Simulation summary

## Bi<sub>2</sub>Al<sub>2</sub>Li<sub>3</sub> [C2/m], -1.6% equibiaxial strain in (100)
PBEsol results
V/N: 22.5 Å³/atom

## Gd2InSbO7 [Imma]
PBE+U results
magnetic moment: 1.27 μB per atom

## TiHfSrBaO<sub>6</sub> [Pmm2]
LDA results
remark: doubtful: it includes the strain energy of another functional's geometry
formation energy per atom: -3.61 eV atom⁻¹

## TiO<sub>2</sub> (titania) [Fd-3m], under biaxial strain of -2.25% in the (110) plane, other dimensions fixed
GFN1-xTB (tight binding) results
effective mass of electrons: 1.64 m₀
experiment: unstrained TiO2 (anatase, I41/amd): electron mass = 1 m_e (smallest effective mass, slightly oxygen-deficient)

## B<sub>2</sub>SbAs [Pm]
HSE06@PBE results
calculated minimum direct band gap: 1.375 eV

## alpha-copper indium selenide
PBE results
V/N: 25.4 Å³/atom
experiment: volume = 24.30 Å³/atom (293 K, diffraction)

## rhombohedral caesium germanium bromide
PBE results
calculated minimum direct band gap: 0.518 eV

## Ba2CrReO6 [Fm-3m]
MACE-MPA-0 (machine-learned potential) results
lowest ω<sub>opt</sub>(Γ) (< 0 if imaginary): 116.0 1/cm

## NbLuP<sub>2</sub>I<sub>2</sub> [Pm], +1.5% equibiaxial strain in (100)
LDA results
remark: doubtful
directional harmonic mean hole mass ⟨1/m<sub>h</sub>*⟩⁻¹: 2.433 m₀

## Sn<sub>2</sub>GaHgO<sub>6</sub> [R3], +3% equibiaxial strain in (0001)
PBEsol results
near-Fermi-level density of states (DOS, window half-width ≈ 0.2 eV): 0.113 states/eV per atom
E<sub>strained</sub> − E<sub>unstrained</sub>: 19.88 meV/atom
direction-averaged in-plane stress σ<sub>ip</sub> (positive for tension): 8.582 GPa

## WTa<sub>6</sub>Ge<sub>7</sub> [C2/m]
SCAN results
remark: doubtful: it includes the strain energy of another functional's geometry
formation energy per atom: 0.03 eV atom⁻¹

## Al<sub>2</sub>S<sub>2</sub>Te [I4<sub>1</sub>md]
r2SCAN results
calculated band gap: 3.10 eV

## TiZr<sub>2</sub>HfO<sub>8</sub> [P2], P2 configuration, 75% heteroatomic pairs
PBEsol results
V/N: 13.4 Å³/atom

## Sn<sub>4</sub>C<sub>3</sub>Ge [Amm2]
rev-vdW-DF2 results
near-Fermi-level density of states (DOS, window half-width ≈ 0.2 eV): 0.071 states/eV per atom

## BiAlRh<sub>4</sub>Zr<sub>2</sub> [R-3m]
rVV10 results
formation energy per atom: -0.71 eV atom⁻¹

## HfSSe [C2/m], at 4.5 GPa
HSE06 results
remark: doubtful: the step to a band edge, which was taken from another method's bands, may not hold here
calculated minimum direct band gap: 0.492 eV

## FePtNi6 [P4/mmm], +1.12% shear strain between [100] and [001]
LDA results
near-Fermi-level density of states (DOS, window half-width ≈ 0.2 eV): 1.345 states/eV per atom
spin polarization ratio near the Fermi energy: -53.41 %
largest on-site spin moment: 2.702 μ_B

## Sn<sub>2</sub>ZnMgO<sub>6</sub> [Pm]
PBEsol results
minimum first-shell distance around O: 2.005 Å
distance from O to its farthest first-shell neighbor: 2.263 Å

## cubic perovskite strontium cobaltate
SCAN results
magnetic moment: 0.55 μB per atom
experiment: saturation moment per atom = 0.5 μB (cubic perovskite)

## SnO (stannous oxide), ultrathin sheet, uniaxial strain of +4% parallel to the shortest primitive vector, no Poisson relaxation
PBEsol results
average nearest-neighbor distance ⟨d<sub>NN</sub>⟩: 2.235 Å
out-of-plane distance between the outermost atoms: 2.303 Å
minimum first-shell distance around O: 2.235 Å
distance from O to its farthest first-shell neighbor: 2.259 Å

## h-Al<sub>2</sub>Ti, +1.5% axial strain in the [001] direction
PBEsol results
V/N: 15.7 Å³/atom
experiment: unstrained Al2Ti (Cmmm): volume = 16.09 Å³/atom (diffraction)

## NaScO2 [I41/amd]
PBE results
calculated density: 3.560 g cm⁻³
average nearest-neighbor distance ⟨d<sub>NN</sub>⟩: 2.136 Å
lattice parameter a: 4.437 Å
unit-cell parameter c: 9.474 Å
⟨d⟩ from the Sc site to its 6 NNs: 2.190 Å

## MoWSe<sub>2</sub>Te<sub>2</sub> [P3m1], -1.5% equibiaxial strain in (0001)
r2SCAN+rVV10 results
remark: doubtful: the k-points may have missed a band edge, or a crossing of bands
effective mass of electrons: 0.44 m₀

## ordered ZnTe<sub>0.25</sub>Se<sub>0.75</sub> [P-43m], at 8 GPa
PBE results
remark: doubtful
static k value: 9.8